DFT results

crystal & space group & case & lab value & method & remark & result \\
\hline
ordered Ge0.5Si5.5C & R3m & [0001] axis strained uniaxially by -0.8% & - & r²SCAN & - & lowest optical phonon at the zone centre (negative if imaginary) 63.30 cm⁻¹ \\
Ag2TeCl6 & R-3 & - & - & r²SCAN+D3(BJ) & - & volume 25.2 Å³/atom \\
Ge2Si3C3 & P3m1 & - & - & LDA & - & volume 12.3 Å³/atom \\
V2Ag & Fmmm & - & - & GGA-PBEsol & - & density 8.150 g/cm³; mean distance to the nearest neighbour 2.508 Å; lattice constant a 3.105 Å; lattice constant b 4.237 Å; lattice constant c 12.99 Å; mean distance from the Ag site to its 12 nearest neighbours 2.840 Å \\
sulfur(VI) oxide & P2_1/c & under +3% shear between [001] and [010] & - & SevenNet-l3i5+D3(BJ) (machine-learned potential) & - & lowest optical phonon at the zone centre (negative if imaginary) 35.11 cm⁻¹ \\
LaBiAl2O6 & R3 & - & - & r²SCAN & - & lowest optical phonon at the zone centre (negative if imaginary) 80.50 cm⁻¹; mean electronic relative permittivity 5.048; long-wavelength refractive index (mean over directions) 2.247 \\
ordered Sr2NCl0.5I0.5 & R-3m & - & - & WC & doubtful: it includes the strain energy of another functional's geometry & energy of formation -1.40 eV/atom \\
LuInAl2O6 & P-3m1 & - & - & SevenNet-l3i5 (machine-learned potential) & - & lowest optical phonon at the zone centre (negative if imaginary) 84.89 cm⁻¹ \\
ordered GaP0.6As0.2Sb0.2 & R3m & - & - & GGA-PBEsol & - & lowest optical phonon at the zone centre (negative if imaginary) 39.21 cm⁻¹; mean lattice thermal conductivity at 300 K 18.18 W/(m K); lattice thermal conductivity across the c axis at 300 K 22.21 W/(m K); mean lattice thermal conductivity at 300 K with a single isotope of each element 18.65 W/(m K) \\
Si & C2/m & at 0.5 GPa & Si (Fd-3m) at ambient pressure: volume = 20.02 Å³/atom (298 K, diffraction) & PET-OMat-S (machine-learned potential) & - & volume 21.1 Å³/atom \\
Al2BNP2 & Cm & - & - & PET-MAD-S 1.6 (machine-learned potential) & - & elastic Debye temperature 757.8 K \\
W3Mn & Cmmm & - & - & r²SCAN+rVV10 & - & energy of formation 0.09 eV/atom \\
HfTaTi2N4 & Pmm2 & - & - & optB86b-vdW & - & density of states within about 0.2 eV of the Fermi level 0.437 states/eV per atom \\
tantalum diarsenide & P4/nmm & - & - & WC & - & volume 17.5 Å³/atom \\
TaWRu4Ir2 & C2/m & - & - & r²SCAN & - & electron-phonon coupling constant λ 0.450; electrons' mean free path at 300 K 7.149 nm \\
ordered Mg0.25Hg0.25Zn0.5S & P3m1 & - & - & TASK & - & hole mass (harmonic mean over directions) 0.615 m_e \\
TiVRu2Si4 & P4/mmm & keeping the TiVNi2Si4 lattice & - & r²SCAN & without LO-TO splitting & top optical phonon 455 cm-1 \\
Be4Se3O & P-43m & - & - & PBE0-1/3 & - & calculated band gap 3.76 eV \\
La2CoSi & R3m & - & - & PET-OMat-S (machine-learned potential) & without LO-TO splitting & top optical phonon 337 cm-1 \\
PdAl2 & Fm-3m & +3.6% equibiaxial strain in (001) & - & LDA & without LO-TO splitting & top optical phonon 321 cm-1 \\
KBaSrLa3Ca6 & I4mm & - & - & HSE & - & energy of formation 0.11 eV/atom \\
beta-trisilicon tetranitride & P6_3/m & +1.5% equibiaxial strain in (0001) & - & GFN1-xTB (tight binding) & - & energy relative to the unstrained cell 6.453 meV/atom; mean in-plane stress, positive in tension 5.978 GPa \\
BiSF & P3m1 & - & - & r²SCAN+D3(BJ) & - & volume 20.2 Å³/atom \\
ScZrRuFe & F-43m & -1.5% equibiaxial strain in (001) & - & GGA-PBEsol & - & density of states within about 0.2 eV of the Fermi level 0.710 states/eV per atom; mean Fermi velocity 4.141 10⁵ m/s; energy relative to the unstrained cell 7.586 meV/atom; mean in-plane stress, positive in tension -5.358 GPa \\